At the SCAN level, Pb3HfTi2O9 (#25) shows a calculated Eg (direct) of 2.628 eV.
According to PBEsol, AlN (Fm-3m) has a K0 of 264 GPa. When it is measured, the bulk modulus is 295 GPa (powder, diamond anvil cell equation of state).
According to PBEsol, PbSrTiSnO6 (#123) has a crystallographic density Dx of 7.287 g/cm^3, a nearest-neighbor distance averaged over all atoms of 2.138 angstrom, a lattice parameter along the a axis of 3.995 angstrom, a cell length c of 15.91 angstrom and an average Ti-site bond length (6 nearest neighbors) of 1.971 angstrom.
According to PBEsol, La2MnCoSi2 (P-4m2) (+3.6% uniaxial strain along [110], other dimensions held) has a calculated energy band gap of 0.00 eV.
At the PET-OMAD-S (machine-learned potential) level, ordered Ge0.75Si0.25 (#156) ([1-100], [0001] shear strain component = +1.8%) shows an elastic strain energy of 0.900 meV atom⁻¹ and a shearing stress of 0.715 GPa.
According to LDA, Cs3As (Fm-3m) (at 2 GPa) has an isotropic Poisson ratio (VRH) of 0.357.
According to r2SCAN, PNbS4 (#82) ((001) in-plane biaxial strain of +2%, no out-of-plane cell relaxation) has an elastic strain energy of 1.840 meV atom⁻¹ and an average in-plane stress (tensile positive) of 0.554 GPa.
At the LDA level, 1T-NbTe2 (#164) shows a DOS within ~0.2 eV of EF of 0.658 states/eV per atom and a mean Fermi velocity ⟨vF⟩ of 4.560 10⁵ m/s.
At the HSE06 level, a sheet of Zr2P2ClBr (remark: doubtful: the step to a band edge, which was taken from another method's bands, may not hold here) shows a calculated Eg (direct) of 1.371 eV.
According to SevenNet-l3i5 (machine-learned potential), K5CuSe3 (#189) has an enthalpy of formation of -0.91 eV/atom.
According to PBE, CoAg (#166) (external pressure of 12 GPa) has a net magnetic moment μ of 0.83 μB/atom.
According to optB86b-vdW, ordered Hf0.5Zr0.5ReSi (#38) has a DOS within ~0.4 eV of EF of 0.258 states/eV per atom.